Calculated properties

At the DFT-r2SCAN level, cesium metazirconate (Cs₂ZrO₃) (space group Cmcm) shows a cell volume per atom of 21.8 A^3/atom. At the DFT-r2SCAN level, the (11-20) surface of ZrAuGa (space group P-6m2) (slab: large) shows a r2SCAN-calculated fluorine adsorption energy ΔE_F of -2.17 eV. At the r2SCAN+rVV10 level, BaPbOTe (space group Pnma) shows a net magnetic moment μ of 0.00 μB/atom. In the lab, ZnAs2O4 (P21/c) shows a volume of 14.33 Å³/atom (diffraction). According to r2SCAN+rVV10, ZnAs2O4 (space group P21/c) has a cell volume per atom of 14.1 A^3/atom. At the DFT-r2SCAN level, yttrium oxide (Y₆O) (space group R3̄) shows a cell volume per atom of 27.9 A^3/atom. At the DFT-r2SCAN level, calcium gallium phosphide (CaGa₂P₂) (space group P6₃/mmc) shows a formation energy from the elements of -0.81 eV/atom. According to DFT-r2SCAN, Ca5Ir3O12 (space group P-62m) has a ρ of 6.57 g/cm3, an E_compound − E_competing phases of -27 meV atom⁻¹, a cohesive energy Ec of 5.45 eV/atom and a density of states at the Fermi level of 0.15 per eV per atom. According to DFT-r2SCAN, barium strontium gold silicide (BaSrAuSi₃) (space group Fmmm) has a cell volume per atom of 25.0 A^3/atom. At the DFT-HSE06 level, copper scandium tin sulfide (CuScSnS₃) (space group Pnma) shows a calculated bandgap of 1.59 eV. At the DFT-r2SCAN level, the (1 0 0) intermetallic BaPd₂Ga surface (space group Pmmn) shows a r2SCAN-calculated hydrogen adsorption energy ΔE_H of -0.66 eV, a r²SCAN adsorption energy of CO of -1.53 eV and a r2SCAN adsorption energy of H relative to that of CO of 0.87 eV. According to DFT-r2SCAN, a (3 1 0) slab of iron nickel boride (Fe₂NiB) (space group I4̄) has an electron work function of 4.38 eV. At the DFT-r2SCAN level, Nb₁₆Be₂₄Si₈Br (space group P1) (spin polarization neglected) shows a ρ of 5.49 g/cm3, a cohesive energy Ec of 5.04 eV/atom and a density of states at the Fermi level of 0.259 per eV per atom. According to DFT-r2SCAN, Bi6WO12 (space group R-3) has a G of 28 GPa and a Young's modulus of 74 GPa. According to DFT-r2SCAN, a (2 1 3) slab of lanthanum zinc germanide (LaZn₃Ge) (space group I4mm) has a surface energy σ of 1.21 J/m2. At the DFT-r2SCAN level, aluminium monosulfide (AlS) (space group Pnnm) shows a bulk modulus K of 39 GPa. According to DFT-r2SCAN, intermetallic TiNb (space group Cmmm) has a ρ of 6.59 g/cm3, an E_compound − E_competing phases of 47 meV atom⁻¹, a cohesive energy Ec of 5.51 eV/atom and a density of states at the Fermi level of 1.23 per eV per atom.